Computed values

Task: estimate the GFN1-xTB (tight binding) result for hexagonal diamond elemental silicon [P63/mmc, No. 194] (under uniaxial strain of +1% in the [0001] direction, other dimensions fixed) (remark: without LO-TO splitting).
Answer: highest-frequency Γ mode without LO–TO splitting 433 cm^-1
Experimentally, unstrained Si (4-layer polytype, P63/mmc) has a highest zone-centre phonon of 516 cm⁻¹ (powder, Raman at room temperature).

Q: What does r2SCAN give for Ta2Nb2CN [P3m1, No. 156] (remark: without LO-TO splitting)?
A: The highest-frequency Γ mode without LO–TO splitting is 634 cm^-1.

Q: What does r2SCAN give for Lu5YO9 [P3m1, No. 156] (remark: without LO-TO splitting)?
A: The highest-frequency Γ mode without LO–TO splitting is 555 cm^-1.

Task: estimate the LDA result for delafossite copper indium oxide (applied [11-20]–[1-100] shear of +1.2%) (remark: without LO-TO splitting).
Answer: highest-frequency Γ mode without LO–TO splitting 676 cm^-1
Experimentally, unstrained CuInO2 (3-layer polytype, R-3m) has a highest zone-centre phonon of 678 cm⁻¹ (powder, Raman).

Task: estimate the SOGGA11 result for MgCdHg2Se4 [I-42m] (remark: without LO-TO splitting).
Answer: highest-frequency Γ mode without LO–TO splitting 246 cm^-1

Task: estimate the PET-OMat-S (machine-learned potential) result for CdHgZn2Te4 [Cm, No. 8] (under uniaxial strain of +2% in the [100] direction, other dimensions fixed) (remark: without LO-TO splitting).
Answer: highest-frequency Γ mode without LO–TO splitting 158 cm^-1

Task: estimate the r2SCAN result for ZrVPb [I4/mmm, No. 139] (remark: without LO-TO splitting).
Answer: highest-frequency Γ mode without LO–TO splitting 263 cm^-1

Task: estimate the SevenNet-0 (machine-learned potential) result for KCsAl2Si2 [P4mm, No. 99] (remark: doubtful: it relaxed to a cell whose proportions differ from the given one's by over 8%; without LO-TO splitting).
Answer: highest-frequency Γ mode without LO–TO splitting 320 cm^-1

Task: estimate the r2SCAN result for Mg2GeO4 (magnesium orthogermanate) [Fd-3m, No. 227] (remark: without LO-TO splitting).
Answer: highest-frequency Γ mode without LO–TO splitting 771 cm^-1
Measurements on it find a highest zone-centre phonon of 777 cm⁻¹ (powder, Raman).

Task: estimate the PET-OMat-S (machine-learned potential) result for CoPtSi4 [R-3m, No. 166] (remark: without LO-TO splitting).
Answer: highest-frequency Γ mode without LO–TO splitting 376 cm^-1

Task: estimate the r2SCAN result for AgAuAl2O4 [P-6m2, No. 187] (remark: without LO-TO splitting).
Answer: highest-frequency Γ mode without LO–TO splitting 801 cm^-1

Task: estimate the PBEsol result for Ba2ZrTaO6 [Fm-3m, No. 225] (remark: without LO-TO splitting).
Answer: highest-frequency Γ mode without LO–TO splitting 765 cm^-1

Q: What does BEEF-vdW give for Mo3Rh [Fm-3m, No. 225] (remark: without LO-TO splitting)?
A: The highest-frequency Γ mode without LO–TO splitting is 173 cm^-1.

Task: estimate the PBEsol result for KMg2Cd2P3 [R-3m, No. 166] (remark: without LO-TO splitting).
Answer: highest-frequency Γ mode without LO–TO splitting 377 cm^-1

Task: estimate the r2SCAN result for MgLa2 [Cmcm] (+0.5% biaxial strain in the (001) plane) (remark: without LO-TO splitting).
Answer: highest-frequency Γ mode without LO–TO splitting 198 cm^-1

Task: estimate the MACE-MPA-0 (machine-learned potential) result for HfV2Rh9 [P-3m1, No. 164] (+0.8% (0001) biaxial strain) (remark: without LO-TO splitting).
Answer: highest-frequency Γ mode without LO–TO splitting 228 cm^-1

Task: estimate the PBEsol result for MgZnSSe [P-4m2, No. 115] (under biaxial strain of +3% in the (001) plane, other dimensions fixed) (remark: without LO-TO splitting).
Answer: highest-frequency Γ mode without LO–TO splitting 349 cm^-1

Q: What does PET-OMat-S (machine-learned potential) give for MgAg2SnS4 [P-42m] (-3% biaxial strain in the (001) plane, other dimensions held) (remark: without LO-TO splitting)?
A: The highest-frequency Γ mode without LO–TO splitting is 367 cm^-1.

Q: What does Tersoff (force field) give for hexagonal-diamond germanium (under uniaxial strain of +2% in the [1-100] direction) (remark: without LO-TO splitting)?
A: The highest-frequency Γ mode without LO–TO splitting is 328 cm^-1.
Experiment gives unstrained Ge (4-layer polytype, P63/mmc) a highest zone-centre phonon of 299 cm⁻¹ (powder, Raman).

Task: estimate the r2SCAN result for HfTiRuPtSb2 [Cc, No. 9] (under uniaxial strain of +2.4% in the [010] direction) (remark: without LO-TO splitting).
Answer: highest-frequency Γ mode without LO–TO splitting 253 cm^-1

Task: estimate the HSE06 result for PtCoSi [F-43m] (remark: without LO-TO splitting).
Answer: highest-frequency Γ mode without LO–TO splitting 388 cm^-1

Q: What does AM05 give for Ir2CuAl [P4/mmm, No. 123] (remark: without LO-TO splitting)?
A: The highest-frequency Γ mode without LO–TO splitting is 330 cm^-1.

Task: estimate the r²SCAN+D3(BJ)-ATM result for KYS2 [R-3m, No. 166] (-1% (11-20) biaxial strain) (remark: without LO-TO splitting).
Answer: highest-frequency Γ mode without LO–TO splitting 281 cm^-1

Task: estimate the PBEsol result for ZrV4W [F-43m, No. 216] (at 3 GPa) (remark: without LO-TO splitting).
Answer: highest-frequency Γ mode without LO–TO splitting 363 cm^-1